Computed values

hexagonal Ti-Sn compound Ti$_{2}$Sn [#194], -3% biaxial strain in the (0001) plane; DFT-LDA; volume 16.3 Å³/atom [measured: unstrained Ti2Sn (P63/mmc): volume = 17.81 Å³/atom (diffraction)]
monoclinic BaZrAs$_{2}$O$_{8}$ [#12]; HSE06 hybrid DFT; volume 16.3 Å³/atom